[hybrid DFT (HSE06)] Ru₂Ge₃ (P4̄c2, no. 116): volume = 15.0 Å³ per atom [observed: volume 14.76 Å³/atom (diffraction)]
[DFT (LDA)] KRuF₆ (R3̄, no. 148): largest spin moment on one atom = 2.059 μB
[DFT (r2SCAN)] Y₂Rh₂Cu (Immm, no. 71): calculated band gap = 0.00 eV
[hybrid DFT (HSE06)] Hf₃Zr (P6̄m2, no. 187): formation energy = 0.00 eV per atom
[HSE12s] Zn₅S₃SeTe (R3m, no. 160), +1.5% biaxial strain in the (10-10) plane: calculated band gap = 1.01 eV
[DFT (LDA)] TaH (Cccm, no. 66): density of states within about 0.2 eV of the Fermi level = 0.236 states/eV per atom, mean Fermi velocity = 6.745 10⁵ m/s
[PET-OMat-S (machine-learned potential)] VFe₄AlGe₂ (R3̄m, no. 166) (remark: without LO-TO splitting): highest zone-center phonon frequency = 340 cm⁻¹
[vdW-DF3-opt2] Pb₂CdSSe₂ (Imm2, no. 44) (remark: doubtful: it includes the strain energy of another functional's geometry): formation energy = -0.56 eV per atom
[hybrid DFT (HSE06)] CaAl₂Si₂O₈ (P3̄, no. 147): density = 2.758 g/cm³, mean distance to the nearest neighbour = 1.693 Å, lattice constant a = 5.113 Å, lattice constant c = 7.398 Å, mean distance from the Ca site to its 6 nearest neighbours = 2.441 Å [observed: CaAl2Si2O8 (anorthite, triclinic, P-1): density 2.76 g/cm³]
[MACE-MPA-0 (machine-learned potential)] Sr₂AgGa (Fm3̄m, no. 225) (remark: without LO-TO splitting): highest zone-center phonon frequency = 110 cm⁻¹
[DFT-PBEsol] orthorhombic BaSi₂: volume = 27.7 Å³ per atom [observed: volume 29.03 Å³/atom (diffraction)]
[rSCAN] ZrPtCu₂ (Cmcm, no. 63) (remark: doubtful: it includes the strain energy of another functional's geometry): formation energy = -0.51 eV per atom
[DFT (r2SCAN)] Sc3Pd2Zn3Si (P-62m): resistivity from phonons at 300 K (in the basal plane) = 43.43 μΩ cm, resistivity from phonons at 300 K (along c) = 14.81 μΩ cm, electron-phonon coupling constant λ = 0.462, electrons' mean free path at 300 K = 6.098 nm
[MACE-MPA-0 (machine-learned potential)] NaCdPO4 (I-4): volume = 16.1 Å³ per atom [observed: NaCdPO4 (Pna21): volume 12.71 Å³/atom (diffraction)]
[DFT-PBEsol] Mg₂AgInSe₄ (I4̄2m, no. 121), +1.5% biaxial strain in the (100) plane: lowest optical phonon at the zone centre (negative if imaginary) = 43.62 cm⁻¹
[SG4] Pd₃Au₃Cu₃In₂Sn (P1̄, no. 2): volume = 15.7 Å³ per atom
[MACE-MPA-0+D3(BJ) (machine-learned potential)] NaCa₂PO (P4/mmm, no. 123): formation energy = -1.76 eV per atom
[DFT (LDA)] TiMoS₃Te (P3m1, no. 156), at 4 GPa: density of states within about 0.2 eV of the Fermi level = 0.772 states/eV per atom, largest spin moment on one atom = 0.000 μB
[rVV10] Bi₂OS₂ (P4/nmm, no. 129): formation energy = -0.83 eV per atom
[DFT (r2SCAN)] AgIrS₂ (R3m, no. 160): volume = 17.6 Å³ per atom
[MACE-MPA-0+D3(BJ) (machine-learned potential)] RbLi2YCl6 (R-3), at 2 GPa: volume = 25.9 Å³ per atom
[AM05] BaMgSF₂ (P4mm, no. 99) (remark: doubtful): hole mass (harmonic mean over directions) = 0.767 m_e
[DFT (r2SCAN)] FeWB4 (Immm): density of states within about 0.2 eV of the Fermi level = 0.376 states/eV per atom, spin polarisation near the Fermi level = -8.32 %, largest spin moment on one atom = 3.175 μB
[MACE-MPA-0 (machine-learned potential)] VRuCu₂ (P4/mmm, no. 123) (remark: without LO-TO splitting): highest zone-center phonon frequency = 238 cm⁻¹